formula	space group	system	method	remark	result	experiment
face-centered cubic platinum	-	-	DFT (PBEsol)	-	DOS within ~0.2 eV of EF 1.778 states/eV per atom; ⟨vF⟩ 4.328 10⁵ m/s; isotropic shear modulus μ (Hill approximation) 70.68 GPa; Young's modulus E in the Hill approximation 196.2 GPa; elastic constant C11 364.2 GPa; elastic constant C12 256.0 GPa	shear modulus = 61 GPa (fcc), Young's modulus = 165 GPa (298 K), C11 = 348.7 GPa (single crystal, 300 K, inelastic X-ray scattering), C12 = 251 GPa (fcc)
Ru2CuAl6	C2/m	-	DFT (PBE)	-	DOS within ~0.2 eV of EF 0.222 states/eV per atom	-
BaSnS3	P3m1	-	optB88-vdW	-	lowest zone-center optical phonon frequency (negative if imaginary) 38.31 cm⁻¹	-
Ge2SSe	-	nanosheet	DFT (PBEsol)	-	average in-plane Young's modulus of the sheet 42.01 N/m	-
InGa2AlO6	Cm	at 9 GPa	DFT (PBE)	-	largest O–ligand distance in the first coordination shell 2.310 angstrom; relative change in volume ΔV/V0 -9.645 %	-
iridium triantimonide (IrSb3)	Im-3	-	HSEsol	-	computed minimum direct band gap 0.651 eV	-
InAlPAs	Pm	+1.5% uniaxial strain along [010]	DFT (r2SCAN)	-	computed bandgap energy 1.52 eV	-
HfZn	Pm-3m	-	DFT (PBEsol)	-	bulk modulus K 128 GPa	-
ilmenite-type MgSnO3	R-3	R-3 order with 25% unlike pairs	rigid-ion Morse (force field)	-	average volume per atom 11.5 Å³ per atom	-
Mg2SSe	P3m1	at 2 GPa	HSE06@PBE	-	computed minimum direct band gap 3.847 eV	-
Zr2TiPdSi4	Pm	+2.4% biaxial strain in the (010) plane	DFT (r2SCAN)	-	largest Zr–ligand distance in the first coordination shell 3.059 angstrom; strain component in the direction normal to (010) -1.857 %	-
Ti2S2SeTe	P3m1	-	PBE+D3(BJ)	-	formation energy from the elements -1.03 eV/atom	-
2H-tungsten diselenide	P6_3/mmc	-	r²SCAN+rVV10	-	computed bandgap energy 1.12 eV	band gap = 1.2 eV (indirect)
Y3TiO6	P-62m	-	HSE03	-	net magnetization 0.09 μ_B/atom	-
MgCo6Ge6	P6/mmm	-	DFT (r2SCAN)	-	average volume per atom 12.8 Å³ per atom	volume = 13.27 Å³/atom (diffraction)
manganese sulfide (MnS)	Fm-3m	-	DFT (PBEsol)	not the ground state	net magnetization 2.08 μ_B/atom	-
CuAlCr4S8	F-43m	+1% biaxial strain in the (111) plane	DFT (PBEsol)	doubtful	DOS within ~0.4 eV of EF 0.127 states/eV per atom; spin polarization near EF 29.38 %	-
ZrTi2N2O	I4mm	-	DFT (PBEsol)	-	formation energy from the elements -2.07 eV/atom	-
CuAu-ordered InGaSb2	-	+5.4% shear strain between [100] and [001]	DFT (r2SCAN)	-	average nearest-neighbor distance 2.699 angstrom; d_min(Ga–first shell) 2.659 angstrom; largest Ga–ligand distance in the first coordination shell 2.719 angstrom	-
Mg2ZnO3	P-3m1	-2% uniaxial strain along [0001]	DFT (PBEsol)	-	lattice constant a 3.010 angstrom; c 7.162 angstrom; D_calc 4.787 g/cm³; average nearest-neighbor distance 2.099 angstrom; d_min(O–first shell) 2.090 angstrom; largest O–ligand distance in the first coordination shell 2.129 angstrom	-
SnSi4C5	Imm2	+0.5% biaxial strain in the (001) plane	mBJ	doubtful	harmonic average of the effective mass of holes over crystal directions 0.646 m_e	-
MgZnTe2	P3m1	-	LDA (VWN)	-	computed minimum direct band gap 1.149 eV	-
Ba3Al2Si2	Immm	+1% biaxial strain in the (001) plane, other dimensions held	DFT-LDA	-	DOS within ~0.2 eV of EF 0.465 states/eV per atom	-
Cu2Zn3O5	Imm2	-	DFT (r2SCAN)	-	D_calc 5.742 g/cm³; average nearest-neighbor distance 1.952 angstrom; lattice constant a 3.216 angstrom; unit cell dimension b 16.03 angstrom; c 4.523 angstrom; mean bond length between the Cu site and its 4 nearest neighbours 1.956 angstrom	-
Hf2ZrS6	P-3m1	-0.75% biaxial strain in the (0001) plane	PET-OMAD-S+D3(BJ) (machine-learned potential)	-	energy relative to the unstrained structure 1.120 meV/atom; average in-plane normal stress (+ tensile, − compressive) -1.211 GPa	-
SnPbSi	P3m1	-	PET-MAD-S 1.6 (machine-learned potential)	-	isotropic shear modulus μ (Hill approximation) 17.97 GPa; Young's modulus E in the Hill approximation 47.41 GPa; elastic constant C11 62.03 GPa; elastic constant C12 27.15 GPa; elastic constant C13 35.04 GPa; elastic constant C33 82.17 GPa	-
vanadium(III) oxybromide (VOBr)	-	nanosheet, -0.75% biaxial strain in its plane	BLYP	-	E_vac − EF 4.84 eV	-
Cr2OSeI2	Pmm2	-	rev-vdW-DF2	-	average volume per atom 23.7 Å³ per atom	-
GaAl2As2Bi	P3m1	-	DFT (PBEsol)	without LO-TO splitting	highest Γ-point phonon frequency 356 cm⁻¹	-
Fe6Co5Pt	Pmmm	-	DFT (PBEsol)	-	average volume per atom 11.4 Å³ per atom	-
NaLaHf2S6	Amm2	-	DFT (r2SCAN)	-	harmonic average of the effective mass of holes over crystal directions 0.739 m_e	-
V3WO8	P2/m	-	DFT (PBEsol)	-	formation energy from the elements -2.37 eV/atom	-